Calculated properties

At the DFT-PBEsol level, tetragonal Li<sub>2</sub>SnPbI<sub>6</sub> (P4/mmm, No. 123) shows a density of 3.931 g/cm³, a mean distance to the nearest neighbour of 3.313 Å, a lattice constant a of 8.684 Å, a lattice constant c of 6.169 Å and a mean distance from the Li site to its 12 nearest neighbours of 4.349 Å.
At the DFT-PBE level, orthorhombic LuFeC<sub>2</sub> (Amm2, No. 38) shows a density of 9.099 g/cm³, a mean distance to the nearest neighbour of 1.820 Å, a lattice constant a of 3.479 Å, a lattice constant b of 4.525 Å, a lattice constant c of 5.908 Å and a mean distance from the Fe site to its 4 nearest neighbours of 1.946 Å. Experiment gives it a = 3.45, b = 4.528, c = 5.965 Å (polycrystal, powder diffraction, on the paper's own axes).